Calculated properties

KSrBi (P6_3/mmc) by HSE06 hybrid DFT → calculated direct gap E_g,dir 0.218 eV
InBP2 (R3m), (11-20) face, 3.6 Å thick film by r2SCAN meta-GGA → calculated direct gap E_g,dir 1.368 eV
Cs2SeCl6 (Fm-3m), (110) face, 14.5 Å thick film by HSE12s → calculated direct gap E_g,dir 3.590 eV
h-BN (P63/mmc), sheet, 5 layers by HSEsol → calculated direct gap E_g,dir 6.002 eV [experimental value: BN (hexagonal (layered), P63/mmc): smallest direct gap 6.42 eV (film, 300 K, photocurrent excitation spectroscopy)]
ordered Ga0.25Al0.75As0.5Sb0.5 (P3m1), (11-20) face, 8.3 Å thick film by GGA-PBEsol → calculated direct gap E_g,dir 1.319 eV
Pb3Zn2S5 (C2/m), (010) face, 6.1 Å thick film by GGA-PBEsol → calculated direct gap E_g,dir 0.700 eV
BaCaZnAs2 (Cmc2_1), (110) face, 4.2 Å thick film by r2SCAN meta-GGA → calculated direct gap E_g,dir 1.609 eV
Tl2ZnF4 (I4/mmm), (100) face, 10.3 Å thick film by r2SCAN+SOC → calculated direct gap E_g,dir 3.470 eV
Cs2AgAuCl6 (I4/mmm), (100) face, 3.6 Å thick film by HSE06 hybrid DFT → calculated direct gap E_g,dir 2.544 eV
ordered Cd0.25Zn0.75Te (R3m), (11-20) face, 4.4 Å thick film by PBEsol+D3 → calculated direct gap E_g,dir 2.547 eV
ThNF (R-3m), (10-10) face, 4.6 Å thick film by HSE06 hybrid DFT → calculated direct gap E_g,dir 2.109 eV [experimental value: bulk ThNF (R-3m): band gap 3.0 eV (approximate experimental value)]
InAlSb2 (P-4m2) by HSE06 hybrid DFT → calculated direct gap E_g,dir 1.150 eV
HfSn2S2Se4 (C2/m) by HISS+SOC → calculated direct gap E_g,dir 1.657 eV
ordered Sc0.2In0.8N (Cm), (010) face, 5.3 Å thick film by HISS → calculated direct gap E_g,dir 1.948 eV
Ge6SiC (Cm), (010) face, 7.5 Å thick film by HISS → calculated direct gap E_g,dir 0.786 eV
ordered GeS0.25Se0.75 (Cmc2_1), freestanding sheet, 2 ML by DFT-LDA → calculated direct gap E_g,dir 1.077 eV